Calculated properties

DFT-PBEsol predicts that CoCuPtTi (No. 47) has a lattice constant a of 3.511 Å, a lattice constant b of 3.711 Å, a lattice constant c of 3.888 Å, a density of 11.98 g/cm³, a mean distance to the nearest neighbour of 2.554 Å and a mean distance from Co to its 12 nearest neighbours of 2.620 Å. rev-vdW-DF2 gives a 2D sheet of molybdenum ditelluride (two layers, parallel, Te over a hollow) a lattice constant a of 3.534 Å, a mean distance to the nearest neighbour of 2.730 Å, a height between the outermost atoms of 10.69 Å and a spacing of the two layers' centres of 7.066 Å. PBE+D3(BJ) gives a 2D sheet of SeTeW (two layers, turned 180°, Te over Se) a lattice constant a of 3.386 Å, a mean distance to the nearest neighbour of 2.603 Å, a height between the outermost atoms of 10.78 Å and a spacing of the two layers' centres of 7.267 Å. DFT-PBEsol gives AsIn$_{3}$Sb$_{2}$ (No. 156) a lattice constant a of 4.512 Å, a lattice constant c of 11.06 Å, a density of 5.646 g/cm³, a mean distance to the nearest neighbour of 2.728 Å and a mean distance from As to its 4 nearest neighbours of 2.698 Å. DFT-PBEsol predicts that rhombohedral AlLaO3 (R-3c) has a lattice constant a of 5.359 Å, a lattice constant c of 13.06 Å, a density of 6.559 g/cm³, a mean distance to the nearest neighbour of 2.018 Å and a mean distance from La to its 12 nearest neighbours of 2.679 Å. Measurements on it find a = 5.365, c = 13.111 Å (neutron powder diffraction) and a density of 6.51 g/cm³ (rhombohedral perovskite). PBE+D3(BJ) gives 3R-MoS2 (R3m) a lattice constant a of 3.152 Å, a lattice constant c of 17.96 Å, a density of 5.160 g/cm³, a mean distance to the nearest neighbour of 2.399 Å and a mean distance from S to its 3 nearest neighbours of 2.399 Å. Experimentally, MoS2 (R3m) has a = 3.166 Å (3R-MoS2 type) and a density of 5.0098 g/cm³ (3R, single crystal). rev-vdW-DF2 predicts that a sheet of C has a lattice constant a of 2.465 Å, a mean distance to the nearest neighbour of 1.423 Å and a height between the outermost atoms of 0.000 Å. DFT-PBE predicts that Co$_{3}$Fe$_{2}$Pt$_{3}$ (No. 115) has a lattice constant a of 3.743 Å, a lattice constant c of 7.487 Å, a density of 13.84 g/cm³, a mean distance to the nearest neighbour of 2.605 Å and a mean distance from Fe to its 12 nearest neighbours of 2.647 Å. DFT-PBE predicts that ferroelectric LiNbO3 (R3c) has a lattice constant a of 5.186 Å, a lattice constant c of 14.00 Å, a density of 4.517 g/cm³, a mean distance to the nearest neighbour of 1.924 Å and a mean distance from Li to its 6 nearest neighbours of 2.173 Å. When LiNbO3 (R3c) is measured, a = 5.147, c = 13.856 Å (hexagonal axes) and the density is 4.628 g/cm³ (ilmenite, single crystal). PBE+D3(BJ) predicts that a 2D sheet of Bi$_{2}$Se$_{2}$Te (two layers, parallel, Se over Te) has a lattice constant a of 4.213 Å, a mean distance to the nearest neighbour of 2.943 Å, a height between the outermost atoms of 16.98 Å and a spacing of the two layers' centres of 9.687 Å. DFT-PBEsol predicts that CNNbTa (No. 6) has a lattice constant a of 5.150 Å, a lattice constant b of 2.852 Å, a lattice constant c of 5.966 Å, a density of 11.36 g/cm³, a mean distance to the nearest neighbour of 2.222 Å and a β of the conventional cell of 90.01 °. DFT-PBEsol predicts that FeMnNiPt (No. 99) has a lattice constant a of 2.676 Å, a lattice constant c of 7.016 Å, a density of 12.05 g/cm³, a mean distance to the nearest neighbour of 2.528 Å and a mean distance from Fe to its 12 nearest neighbours of 2.600 Å.